| Formula | Space group | Functional | Result | lab value |
|---|---|---|---|---|
| Ti₆Ca₂O₁₁N₂ | Cm | DFT (r2SCAN) | slope of Eg versus pressure 7.8 meV/GPa; theoretical derivative of the band gap with respect to ln V -1.00 eV; theoretical volume deformation potential of the minimum direct band gap -0.56 eV; bulk modulus of elasticity 129 GPa | - |
| ZrNiBa₂S₅ | Cmc2₁ | r2SCAN+rVV10 | slope of Eg versus pressure -50.1 meV/GPa; theoretical derivative of the band gap with respect to ln V 2.40 eV; theoretical volume deformation potential of the minimum direct band gap 2.00 eV; log-log slope of magnetic moment versus volume 0.24; bulk modulus of elasticity 47.9 GPa | - |
| Ba₈As₅F | I4̄ | r2SCAN+rVV10 | slope of Eg versus pressure -22.1 meV/GPa; theoretical derivative of the band gap with respect to ln V 0.69 eV; theoretical volume deformation potential of the minimum direct band gap 0.61 eV; bulk modulus of elasticity 31.1 GPa | - |
| magnesium tungstate | C2/c | r2SCAN+rVV10 | slope of Eg versus pressure -66.7 meV/GPa; theoretical derivative of the band gap with respect to ln V 2.80 eV; theoretical volume deformation potential of the minimum direct band gap 2.80 eV; bulk modulus of elasticity 42.0 GPa | MgWO4 (wolframite, P2/c): pressure slope of the gap = 13 meV/GPa (single crystal, direct gap, approximate slope, up to 10 GPa, optical absorption), bulk modulus = 160 GPa (powder, high-pressure x-ray diffraction) |
| SnNSe | P21/c | r2SCAN+rVV10 | slope of Eg versus pressure 1.7 meV/GPa; theoretical derivative of the band gap with respect to ln V -0.02 eV; theoretical volume deformation potential of the minimum direct band gap -0.30 eV; bulk modulus of elasticity 10.5 GPa | - |
| C2H6O6Zn | P21/c | r2SCAN+rVV10 | slope of Eg versus pressure -5.1 meV/GPa; theoretical derivative of the band gap with respect to ln V 0.16 eV; bulk modulus of elasticity 30.8 GPa | - |
| tetragonal double perovskite GaSr₂SbO₆ | - | DFT (r2SCAN) | slope of Eg versus pressure 68.4 meV/GPa; theoretical derivative of the band gap with respect to ln V -11.6 eV; theoretical volume deformation potential of the minimum direct band gap -11.6 eV; bulk modulus of elasticity 169 GPa | - |
| HfSrBaS₄ | I4mm | r2SCAN+rVV10 | slope of Eg versus pressure -31.1 meV/GPa; theoretical derivative of the band gap with respect to ln V 2.04 eV; theoretical volume deformation potential of the minimum direct band gap 2.51 eV; bulk modulus of elasticity 65.4 GPa | - |
| C₁₁H₈O₄ | P1̄ | r2SCAN+rVV10 | slope of Eg versus pressure -89.3 meV/GPa; theoretical derivative of the band gap with respect to ln V 1.12 eV; theoretical volume deformation potential of the minimum direct band gap 1.44 eV; bulk modulus of elasticity 12.5 GPa | - |
| strontium zinc oxide | P3₁21 | DFT (r2SCAN) | slope of Eg versus pressure 37.4 meV/GPa; theoretical derivative of the band gap with respect to ln V -3.81 eV; theoretical volume deformation potential of the minimum direct band gap -3.78 eV; bulk modulus of elasticity 102 GPa | - |
| C₁₄H₂₀MnN₂O₁₀ | P1̄ | r2SCAN+rVV10 | slope of Eg versus pressure -73.1 meV/GPa; theoretical derivative of the band gap with respect to ln V 1.22 eV; theoretical volume deformation potential of the minimum direct band gap 2.34 eV; log-log slope of magnetic moment versus volume 0.00; bulk modulus of elasticity 16.7 GPa | - |
| K3FeO4 | Pnma | r2SCAN+U | slope of Eg versus pressure 2.7 meV/GPa; theoretical derivative of the band gap with respect to ln V -0.10 eV; theoretical volume deformation potential of the minimum direct band gap -0.10 eV; log-log slope of magnetic moment versus volume 0.12; bulk modulus of elasticity 38.3 GPa | - |
| manganese carbonate | P2/c | r2SCAN+U | slope of Eg versus pressure -35.1 meV/GPa; theoretical derivative of the band gap with respect to ln V 3.70 eV; theoretical volume deformation potential of the minimum direct band gap 2.70 eV; log-log slope of magnetic moment versus volume 0.07; bulk modulus of elasticity 105 GPa | MnCO3 (calcite structure, R-3c): bulk modulus = 107 GPa (powder, 300 K, high-pressure energy-dispersive XRD) |
| Mg3Ti9O20 | P1 | r2SCAN+U | slope of Eg versus pressure -13.5 meV/GPa; theoretical derivative of the band gap with respect to ln V 2.36 eV; theoretical volume deformation potential of the minimum direct band gap 2.85 eV; log-log slope of magnetic moment versus volume -0.08; bulk modulus of elasticity 174 GPa | - |
| alpha-Mg2P2O7 | P21/c | DFT (r2SCAN) | slope of Eg versus pressure 53.5 meV/GPa; theoretical derivative of the band gap with respect to ln V -6.23 eV; theoretical volume deformation potential of the minimum direct band gap -6.02 eV; bulk modulus of elasticity 116 GPa | - |
| ZnIn2F4 | I4/mmm | DFT (r2SCAN) | slope of Eg versus pressure -125 meV/GPa; theoretical derivative of the band gap with respect to ln V 3.63 eV; theoretical volume deformation potential of the minimum direct band gap 3.41 eV; bulk modulus of elasticity 28.9 GPa | - |
| TiTl₂Ge₃O₉ | P6₃/m | DFT (r2SCAN) | slope of Eg versus pressure -27.7 meV/GPa; theoretical derivative of the band gap with respect to ln V 2.02 eV; theoretical volume deformation potential of the minimum direct band gap 2.02 eV; bulk modulus of elasticity 73.1 GPa | - |
| C7H3BrFNO3 | P21 | r2SCAN+rVV10 | slope of Eg versus pressure -48.2 meV/GPa; theoretical derivative of the band gap with respect to ln V 0.69 eV; theoretical volume deformation potential of the minimum direct band gap 0.54 eV; bulk modulus of elasticity 14.3 GPa | - |
| C₁₂H₁₂Br₃N₂Sb | P1̄ | r2SCAN+rVV10 | slope of Eg versus pressure -250 meV/GPa; theoretical derivative of the band gap with respect to ln V 2.76 eV; theoretical volume deformation potential of the minimum direct band gap 2.76 eV; bulk modulus of elasticity 11.1 GPa | - |
| hcp yttrium trihydride | P6₃cm | DFT (r2SCAN) | slope of Eg versus pressure -28.8 meV/GPa; theoretical derivative of the band gap with respect to ln V 2.33 eV; theoretical volume deformation potential of the minimum direct band gap 2.33 eV; bulk modulus of elasticity 81.0 GPa | YH3 (P-3c1): bulk modulus = 77.5 GPa |
| Ag₃F₄ | I4̄2d | DFT (r2SCAN) | slope of Eg versus pressure -4.4 meV/GPa; theoretical derivative of the band gap with respect to ln V 0.25 eV; theoretical volume deformation potential of the minimum direct band gap 0.57 eV; log-log slope of magnetic moment versus volume 0.05; bulk modulus of elasticity 57.6 GPa | - |
| RbVBP₂O₉H | P2₁/c | r2SCAN+U | slope of Eg versus pressure 3.5 meV/GPa; theoretical derivative of the band gap with respect to ln V -0.13 eV; theoretical volume deformation potential of the minimum direct band gap -0.13 eV; log-log slope of magnetic moment versus volume 0.04; bulk modulus of elasticity 37.5 GPa | - |
| Ni₃OF₅ | P1 | r2SCAN+U | slope of Eg versus pressure -31.0 meV/GPa; theoretical derivative of the band gap with respect to ln V 3.74 eV; theoretical volume deformation potential of the minimum direct band gap 3.74 eV; log-log slope of magnetic moment versus volume 0.04; bulk modulus of elasticity 121 GPa | - |
| La₃ONS₂ | C2/m | DFT (r2SCAN) | slope of Eg versus pressure -52.0 meV/GPa; theoretical derivative of the band gap with respect to ln V 3.25 eV; theoretical volume deformation potential of the minimum direct band gap 3.25 eV; bulk modulus of elasticity 62.4 GPa | - |
| La₂CaSe₄ | P2/m | r2SCAN+rVV10 | slope of Eg versus pressure -62.4 meV/GPa; theoretical derivative of the band gap with respect to ln V 2.49 eV; theoretical volume deformation potential of the minimum direct band gap 2.68 eV; bulk modulus of elasticity 40.0 GPa | - |
| FeSrOS | P2₁/m | DFT (r2SCAN) | slope of Eg versus pressure 13.0 meV/GPa; theoretical derivative of the band gap with respect to ln V -0.93 eV; theoretical volume deformation potential of the minimum direct band gap -0.81 eV; log-log slope of magnetic moment versus volume 0.07; bulk modulus of elasticity 71.7 GPa | - |
| ZrMgBa₂S₅ | Cmc2₁ | r2SCAN+rVV10 | slope of Eg versus pressure -71.4 meV/GPa; theoretical derivative of the band gap with respect to ln V 3.35 eV; theoretical volume deformation potential of the minimum direct band gap 2.96 eV; bulk modulus of elasticity 46.9 GPa | - |
| BaMnRhO6 | P312 | DFT (r2SCAN) | slope of Eg versus pressure -12.0 meV/GPa; theoretical derivative of the band gap with respect to ln V 1.16 eV; theoretical volume deformation potential of the minimum direct band gap 0.77 eV; log-log slope of magnetic moment versus volume 0.38; bulk modulus of elasticity 96.2 GPa | - |
| Au₂SrSiSe₄ | I222 | r2SCAN+rVV10 | slope of Eg versus pressure -212 meV/GPa; theoretical derivative of the band gap with respect to ln V 6.65 eV; theoretical volume deformation potential of the minimum direct band gap 6.52 eV; bulk modulus of elasticity 31.4 GPa | - |
| lanthanum dioxymonocyanamide | P6₃/mmc | DFT (r2SCAN) | slope of Eg versus pressure 42.3 meV/GPa; theoretical derivative of the band gap with respect to ln V -4.45 eV; theoretical volume deformation potential of the minimum direct band gap -4.33 eV; bulk modulus of elasticity 105 GPa | - |
| nickel sulfate | Pmn2₁ | r2SCAN+U | slope of Eg versus pressure 27.1 meV/GPa; theoretical derivative of the band gap with respect to ln V -2.57 eV; theoretical volume deformation potential of the minimum direct band gap -3.06 eV; log-log slope of magnetic moment versus volume 0.02; bulk modulus of elasticity 94.9 GPa | - |
| Li₂TeCl₆ | P3̄1m | r2SCAN+rVV10 | slope of Eg versus pressure -111 meV/GPa; theoretical derivative of the band gap with respect to ln V 1.74 eV; theoretical volume deformation potential of the minimum direct band gap 1.74 eV; bulk modulus of elasticity 15.7 GPa | - |